Within MACE-MPA-0 (machine-learned potential), orthorhombic HfSnO4 in Pnc2 is found to have a V/N of 12 Å3/atom.
Within HSE06, WMoSi2C4 in P3m1 is found to have a V/N of 11 Å3/atom.
monoclinic Ca2Co2CSi in C2/m was studied in HSE06, where its V/N equals 17 Å3/atom.
rhombohedral ordered Nb0.5Ta0.5C in R-3m was studied in MACE-MPA-0 (machine-learned potential), where its V/N equals 11 Å3/atom.
ZnGa2SnN4 in I-4 was studied in PBEsol, where its V/N equals 12 Å3/atom.
tetragonal YZn2Al2 in I4/mmm was studied in r²SCAN-L, where its V/N equals 18 Å3/atom.
Measurements on SnO2 (P42/mnm) find a volume of 11.91 Å³/atom (diffraction). triclinic SnO2 in P1 was studied in HSE06, where its V/N equals 28 Å3/atom.
trigonal LiZrSe2 in P-3m1 (-1.5% uniaxial strain along [0001]) was studied in MACE-MPA-0 (machine-learned potential), where its V/N equals 20 Å3/atom.